Computed values

compound, symmetry, case, functional, calculated band gap [eV], experiment
Ti2HfSi2, I4/mmm, under biaxial strain of +1.2% in the (110) plane, DFT (PBE), 0.00, -
ZnMgO2, R-3m, uniaxial [0001] strain of -2%, HSE06@PBE, 4.58, "Mg0.5Zn0.5O (alloy): band gap = 4.5 eV (film, metastable solid solution)"
TiZrO4, Cmmm, -, WC, 2.19, "TiZrO4 (alloy, Pbcn): band gap = 3.65 eV (diffuse reflectance at room temperature)"
AgAu2Ga, F-43m, -, RPBE, 0.00, -
Cu3AgOS, R3m, -, PBE+U+D3, 0.99, -
GaInN2, P3m1, -, HSE03, 1.34, "In0.5Ga0.5N (alloy, wurtzite, P63mc): band gap = 1.75 eV (film, 295 K, optical absorption)"
TiSnO4, Cmmm, -, DFT (PBE), 1.61, -
Li2H2OS, Pm, -, GW (G0W0@PBE), 5.34, -
RuNiGe2, P4/mmm, -1.5% biaxial strain in the (001) plane, DFT (PBEsol), 0.00, -
orthorhombic SnTi3, -, -, DFT (PBEsol), 0.00, -
Nb2Ta2HfC5, R-3m, -, WC, 0.00, -
Ca6PSbCl6, P4/mmm, lattice fixed to that of Ca6PAsCl6, HSE06@PBE, 2.66, -